Computed values

crystal; symmetry; system; functional; result; observed
orthorhombic Rb₂Li₃MnO₄; Ibam; -; PBE+U; "a 5.105 Å; unit cell dimension b 10.15 Å; lattice parameter c 11.16 Å"; -
Mg2Cd4Se3Te3; P3m1; -; PBEsol; "a 4.418 Å; lattice parameter c 21.61 Å; mass density 5.081 g/cm^3; mean NN distance 2.659 Å; minimum first-shell coordination distance d_min of Te 2.746 Å; first-shell Te bond distance (max.) 2.808 Å"; -
monoclinic W₂GeSi₃; C2/m; +0.5% strain applied along the [100] axis; PBEsol; "a 9.186 Å; unit cell dimension b 9.139 Å; lattice parameter c 4.571 Å; mass density 10.49 g/cm^3; mean NN distance 2.616 Å; minimum first-shell coordination distance d_min of W 2.614 Å"; -
monoclinic Sc₃AlB₂N₆; Cm; -; PBE; "a 14.23 Å; unit cell dimension b 2.931 Å; lattice parameter c 8.276 Å; mass density 2.921 g/cm^3; mean NN distance 1.718 Å; angle β between the conventional lattice vectors a and c 118.2 deg"; -
PdNiSi2; Pmn21; -; PBEsol; "a 3.398 Å; unit cell dimension b 5.362 Å; lattice parameter c 5.821 Å; mass density 6.930 g/cm^3; mean NN distance 2.334 Å"; -
cubic AlInGa₆Sb₈; F4̄3m; -; r2SCAN; "a 12.39 Å; mass density 5.358 g/cm^3; mean NN distance 2.671 Å; minimum first-shell coordination distance d_min of Al 2.688 Å; first-shell Al bond distance (max.) 2.688 Å"; -
monoclinic Ga₄Al₂P₅Sb; Cm; biaxially strained by +1.6% in the (010) plane; PBEsol; "a 20.76 Å; unit cell dimension b 3.897 Å; lattice parameter c 6.917 Å; mass density 3.834 g/cm^3; mean NN distance 2.395 Å; minimum first-shell coordination distance d_min of P 2.349 Å"; -
rhombohedral HfTa₂WC₄; R3m; -; r2SCAN; "a 3.162 Å; lattice parameter c 62.11 Å; mass density 14.30 g/cm^3; mean NN distance 2.225 Å; minimum first-shell coordination distance d_min of C 2.196 Å; first-shell C bond distance (max.) 2.282 Å"; -
monoclinic InAlO₃; Cm; -; r2SCAN; "a 12.07 Å; unit cell dimension b 3.135 Å; lattice parameter c 5.908 Å; mass density 5.671 g/cm^3; mean NN distance 1.892 Å; angle β between the conventional lattice vectors a and c 95.98 deg"; -
GeSi3; R3m; +1.2% biaxial strain in the (0001) plane; PBEsol; "a 3.935 Å; lattice parameter c 18.94 Å; mass density 3.078 g/cm^3; mean NN distance 2.377 Å; minimum first-shell coordination distance d_min of Si 2.353 Å; first-shell Si bond distance (max.) 2.412 Å"; -
monoclinic LaYO₃; P2₁/m; -; PBEsol; "a 5.858 Å; unit cell dimension b 3.757 Å; lattice parameter c 6.618 Å; mass density 6.290 g/cm^3; mean NN distance 2.273 Å; angle β between the conventional lattice vectors a and c 90.67 deg"; -
hexagonal Sn₂CGe; P6₃mc; biaxially strained by +2% in the (0001) plane; PBEsol; "a 3.976 Å; lattice parameter c 13.12 Å; mass density 5.955 g/cm^3; mean NN distance 2.329 Å; minimum first-shell coordination distance d_min of C 2.196 Å; first-shell C bond distance (max.) 2.371 Å"; -
hexagonal HfZrN₂; P6̄m2; biaxially strained by +3% in the (0001) plane; PBE; "a 3.268 Å; lattice parameter c 16.23 Å; mass density 9.880 g/cm^3; mean NN distance 2.315 Å; minimum first-shell coordination distance d_min of Zr 2.322 Å; first-shell Zr bond distance (max.) 2.338 Å"; -
monoclinic CoNi₄Si₁₀; C2/m; -; PBEsol; "a 12.59 Å; unit cell dimension b 3.802 Å; lattice parameter c 9.275 Å; mass density 4.953 g/cm^3; mean NN distance 2.308 Å; angle β between the conventional lattice vectors a and c 119.8 deg"; -
cubic LaYAl₂O₆; Fm3̄m; -; PBEsol; "a 7.453 Å; mass density 6.061 g/cm^3; mean NN distance 2.018 Å"; -
tetragonal CaCuO₂; P4/mmm; -; PBEsol; "a 3.821 Å; lattice parameter c 3.142 Å; mass density 4.909 g/cm^3; mean NN distance 2.051 Å"; a = 3.85, c = 3.16 Å (tetragonal)
GdN; Fm-3m; -; PBEsol; "a 4.925 Å; mass density 9.525 g/cm^3; mean NN distance 2.462 Å; minimum first-shell coordination distance d_min of Gd 2.462 Å; first-shell Gd bond distance (max.) 2.462 Å"; a = 4.998 Å (rocksalt), density = 9.1 g/cm³ (NaCl type)
Sc3InGa2N6; P3m1; -2.4% biaxial strain in the (0001) plane; r2SCAN; "a 3.078 Å; lattice parameter c 15.37 Å; mass density 6.231 g/cm^3; mean NN distance 2.172 Å; minimum first-shell coordination distance d_min of Sc 2.194 Å; first-shell Sc bond distance (max.) 2.214 Å"; -
BiTe3; R3m; -; PBEsol; "a 4.181 Å; lattice parameter c 24.95 Å; mass density 7.806 g/cm^3; mean NN distance 3.157 Å"; -
tetragonal PbIBr; P4/nmm; -; PBE; "a 5.463 Å; lattice parameter c 7.668 Å; mass density 6.009 g/cm^3; mean NN distance 3.316 Å"; -
monoclinic In₄GaAlN₆; Cm; -; PBEsol; "a 12.48 Å; unit cell dimension b 3.395 Å; lattice parameter c 8.136 Å; mass density 6.383 g/cm^3; mean NN distance 2.031 Å; angle β between the conventional lattice vectors a and c 104.9 deg"; -
beta-CsCl; -; -1% strain applied along the [111] axis; PBEsol; "a 6.895 Å; mass density 3.412 g/cm^3; mean NN distance 3.448 Å; minimum first-shell coordination distance d_min of Cs 3.448 Å; first-shell Cs bond distance (max.) 3.448 Å; average strain perpendicular to the loading direction 0.384 %"; "unstrained CsCl (halite type, Fm-3m): density = 3.23 g/cm³ (high-temperature phase); unstrained CsCl (β (B1, rock-salt), Fm-3m): a = 7.11 Å (high-temperature phase, above 730 K)"
orthorhombic SrEuAl₈; Cmmm; -; PBE; "a 6.224 Å; unit cell dimension b 11.23 Å; lattice parameter c 6.223 Å; mass density 3.476 g/cm^3; mean NN distance 2.773 Å"; -
Na2MoO4; Fd-3m; -; PBE; "a 9.217 Å; mass density 3.494 g/cm^3; mean NN distance 1.971 Å; minimum first-shell coordination distance d_min of Na 2.430 Å; first-shell Na bond distance (max.) 2.430 Å"; a = 9.12 Å (spinel), density = 3.5 g/cm³
hexagonal ReSTe; P6̄m2; external pressure of 6 GPa; PBE+D3(BJ); "a 3.225 Å; lattice parameter c 12.21 Å; mass density 10.44 g/cm^3; mean NN distance 2.539 Å; minimum first-shell coordination distance d_min of Re 2.385 Å; first-shell Re bond distance (max.) 2.693 Å"; -
rhombohedral ScInN₂; R3̄m; -; PBE; "a 3.283 Å; lattice parameter c 15.75 Å; mass density 6.364 g/cm^3; mean NN distance 2.285 Å; minimum first-shell coordination distance d_min of Sc 2.264 Å; first-shell Sc bond distance (max.) 2.264 Å"; -
monoclinic ZnReS₄; P2/m; external pressure of 12 GPa; PBEsol; "a 4.566 Å; unit cell dimension b 3.559 Å; lattice parameter c 5.619 Å; mass density 6.907 g/cm^3; mean NN distance 2.215 Å; minimum first-shell coordination distance d_min of Re 2.286 Å"; -
rhombohedral InAlPSb; R3m; -; PBEsol; "a 4.213 Å; lattice parameter c 21.08 Å; mass density 4.527 g/cm^3; mean NN distance 2.555 Å; minimum first-shell coordination distance d_min of In 2.546 Å; first-shell In bond distance (max.) 2.718 Å"; -
trigonal TaMoS₂Se₂; P3m1; biaxially strained by -1.5% in the (0001) plane; PBE+D3(BJ); "a 3.237 Å; lattice parameter c 24.80 Å; mass density 7.361 g/cm^3; mean NN distance 2.478 Å; minimum first-shell coordination distance d_min of S 2.409 Å; first-shell S bond distance (max.) 2.439 Å"; -
EuSr2AlBi3; Cmce; -; PBE+U; "a 20.98 Å; unit cell dimension b 7.075 Å; lattice parameter c 13.88 Å"; -
orthorhombic Ti₂NbVN₄; Pmmm; -; r2SCAN; "a 3.001 Å; unit cell dimension b 4.269 Å; lattice parameter c 6.022 Å; mass density 6.362 g/cm^3; mean NN distance 2.095 Å; minimum first-shell coordination distance d_min of N 2.076 Å"; -
tetragonal HfTiZr₂O₈; I4̄2m; biaxially strained by +2.25% in the (001) plane; r2SCAN; "a 5.147 Å; lattice parameter c 10.30 Å; mass density 6.537 g/cm^3; mean NN distance 2.000 Å; minimum first-shell coordination distance d_min of Zr 2.082 Å; first-shell Zr bond distance (max.) 2.082 Å"; -